Simulation summary

With GW (G₀W₀@PBE), we obtain for ScCu₂GaO₄ (space group #164) a theoretical band gap of 2.2 eV.
Calculations on ScAlO₃ (space group #12) ((001) plane strained biaxially by +1.5%) with PET-OMat-S (machine-learned potential) yield an energy relative to the unstrained cell of 5.297 meV/atom and a mean in-plane stress, positive in tension of 4.700 GPa.
Calculations on PdAu (space group #166) ((101̄0) plane strained biaxially by +0.75%) with DFT-PBEsol yield a strain normal to the (10-10) plane of -0.846 %.
Calculations on NaAgSc₂Te₂Se₂ (space group #123) (applied [110]–[001] shear of +1.8%) with DFT-PBE yield a density of states within about 0.2 eV of the Fermi level of 0.263 states/eV per atom, an energy relative to the unstrained cell of 0.474 meV/atom and a shear stress of 0.347 GPa.
With MACE-MPA-0 (machine-learned potential), we obtain for Ti2Ge2TeO (space group P4mm) a formation energy of -0.7 eV/atom.
With DFT-PBEsol, we obtain for TiO₂ (space group #152) a volume of 20 Å³/atom. Experimentally, TiO2 (P42/mnm) has a volume of 10.41 Å³/atom (diffraction).
With AM05, we obtain for MnTe (space group #194) ((0001) plane strained biaxially by +1%) a magnetic moment of 0.0 μB/atom.
Calculations on ZrSnS4 (space group P3m1) with PBE+D3(BJ) yield a volume of 22 Å³/atom.
With mBJ, we obtain for rhombohedral BiFeO₃ ((0001) biaxial strain, ε∥ = +3.6%, ε⊥ = 0) a hole mass (harmonic mean over directions) of 2.689 m_e and a largest spin moment on one atom of 4.012 μB. In the lab, unstrained BiFeO3 (R3c) shows an ordered moment of 3.75 μB (for Fe).
Calculations on In2V2O3S3 (space group C2) (+1.6% biaxial strain in the (001) plane, other dimensions held) with DFT-PBE yield a magnetic moment of 0.4 μB/atom.
Calculations on ordered Sr₀.₅Ca₀.₅V₂O₄ (space group #44) with PBE+U yield a volume of 15 Å³/atom.
With rev-vdW-DF2, we obtain for ordered W₀.₂₅Mo₀.₇₅Se₂ (space group #44) a volume of 21 Å³/atom.
With DFT-PBEsol, we obtain for K₂PdF₄ (space group #123) a volume of 18 Å³/atom.
Calculations on YSc₆N₇ (space group #166) with PET-OMat-S (machine-learned potential) yield a formation energy of -1.9 eV/atom.
With HSE03, we obtain for Sc2InN3 (space group P-3m1) a theoretical band gap of 1.7 eV.
With PBE+D3(BJ), we obtain for BiSbSeTe2 (space group Cm) a volume of 31 Å³/atom.
Calculations on ordered Sn₀.₅Si₀.₅O₂ (space group #216) with SevenNet-l3i5 (machine-learned potential) yield a volume of 23 Å³/atom.
Calculations on TaAs (space group P63/mmc) with MACE-MPA-0 (machine-learned potential) yield a formation energy of -0.5 eV/atom.
Calculations on Cd₂HgS₃ (space group #119) with HSE06@PBE (remark: doubtful: the k-mesh, or the interpolation on it, may be too coarse) yield a theoretical smallest direct gap of 1.374 eV.
With DFT (LDA), we obtain for Pt₂PdNiSi₄ (space group #6) a density of states at the Fermi level of 0.265 states/eV per atom.
With DFT-PBEsol, we obtain for ordered Hf₀.₇₅Ti₀.₂₅N (space group #11) ((100) plane strained biaxially by -1.2%) a longest distance from Ti to its first shell of neighbours of 2.226 Å and a strain normal to the (100) plane of 0.884 %.
Calculations on YTaO₄ (space group #4) ((001) plane strained biaxially by +0.8%) with DFT-PBEsol yield a longest distance from Y to its first shell of neighbours of 2.458 Å and a strain normal to the (001) plane of -0.740 %.
Calculations on Li2Cl3 (space group R-3c) with WC yield a formation energy of -1.4 eV/atom.
With MACE-MPA-0 (machine-learned potential), we obtain for ZnCuMn₄O₈ (space group #216) (remark: without LO-TO splitting) a highest zone-center phonon of 551 cm-1.